DFT results

| compound | symmetry | case | measured | functional | remark | result |
|---|---|---|---|---|---|---|
| CoFe6Si | R3m | - | - | r²SCAN+rVV10 | 34% if the elements aren't told apart | Wulff area fraction of the main facet family 20 % |
| Sr6ZnHfB6O18 | R-3 | - | - | DFT-r2SCAN | - | ρ_calc 4.78 g/cm^3; signed distance to the hull of all other phases (positive above) 18 meV atom⁻¹; cohesive energy Ec 6.34 eV per atom |
| CrPd8 | I4/mmm | (301) surface | - | RPBE | - | hydrogen adsorption energy calculated with the RPBE functional -0.45 eV |
| AlCuTeSe | Cc | - | - | DFT-HSE06 | - | calculated Eg (direct) 2.18 eV; calculated energy gap including spin-orbit interaction 2.07 eV; ρ_calc 5.00 g/cm^3; signed distance to the hull of all other phases (positive above) 16 meV atom⁻¹ |
| perovskite calcium manganate | Pnma | - | formation enthalpy = -1238 kJ/mol (powder) | r²SCANh | - | heat of formation -2.56 eV per atom |
| ZnLa2O2 | I4/mmm | - | - | DFT-r2SCAN | - | bulk modulus B 57 GPa |
| CuGa3As2Te2 | P-4m2 | (001) surface | - | RPBE | - | E_ads of CO (RPBE) -0.57 eV |
| Al5Co2Ta | I4/mmm | (001) surface plane, treated as non-magnetic | - | DFT-r2SCAN | - | γ_surf 2.17 J m-2 |
| praseodymium monosilicide (PrSi) | Pnma | (211) surface plane | - | DFT-r2SCAN | - | electron work function 3.05 eV |
| SrGaP | Pnma | (011) surface | - | DFT-r2SCAN | - | electron work function 2.24 eV |
| RhCoTi2 | P4/mmm | - | - | DFT-r2SCAN | - | ρ_calc 7.61 g/cm^3; signed distance to the hull of all other phases (positive above) -5 meV atom⁻¹; cohesive energy Ec 5.48 eV per atom; DOS at EF 0.64 per eV per atom |
| PdZn7Hg24Se32 | C2 | - | - | DFT-r2SCAN | - | highest magnetic moment on any atom 0.73 μ_B; μ0M 0.00 T; absolute DOS spin polarization at EF 0.00 %; energy of the lowest non-ferromagnetic order relative to the ferromagnetic state -8 meV per magnetic atom |
| Zr3BiTe | P4/nmm | (001) surface | - | r²SCAN+rVV10 | - | γ_surf 0.22 J m-2 |
| wadsleyite-type manganese(II) orthogermanate | - | - | - | DFT-r2SCAN | - | volume per atom 11.3 Å³/atom |
| Ag2K2GeSe4 | Fddd | - | Ag2K2GeSe4 (orthorhombic): band gap = 2.0 eV | DFT-HSE06 | - | calculated Eg (direct) 2.10 eV; calculated energy gap including spin-orbit interaction 2.02 eV |
| ScInTe2 | R-3m | (10-14) surface | - | r²SCAN+rVV10 | - | γ_surf 0.41 J m-2 |
| BaNi2F6 | P-31m | - | - | r²SCAN+U | - | bulk modulus B 72 GPa |
| RhZrP | Pnma | - | - | r²SCAN+rVV10 | - | bulk modulus B 215 GPa |
| Cr3Si-type RhNb3 | - | - | - | r²SCAN+rVV10 | - | ρ_calc 9.36 g/cm^3; signed distance to the hull of all other phases (positive above) -26 meV atom⁻¹; cohesive energy Ec 6.85 eV per atom; DOS at EF 0.56 per eV per atom |
| ordered Mg0.5Hg0.5Te | R3m | neutral Hg monovacancy | - | r²SCAN+rVV10 | - | ΔM_tot per vacancy 0.00 μ_B |
| Rh6SrB4 | P6/mmm | - | - | DFT-r2SCAN | - | elastic shear modulus 93 GPa; Young's modulus of elasticity 241 GPa |
| Ni20La15HP20O10 | I4 | treated as non-magnetic | - | DFT-r2SCAN | - | volume per atom 16.1 Å³/atom |
| ordered Tl3Te1.5S0.5 | P21/c | (11-1) surface plane | - | DFT-r2SCAN | - | γ_surf 0.14 J m-2 |
| InY3O6 | R-3 | ion: H, by: interstitial, directions: 1 | - | a search for hops corrected in HSE06 (with a learned potential, which alone relaxed some or all structures) | - | HSE06 migration barrier of interstitial H along the lowest-energy path 0.94 eV |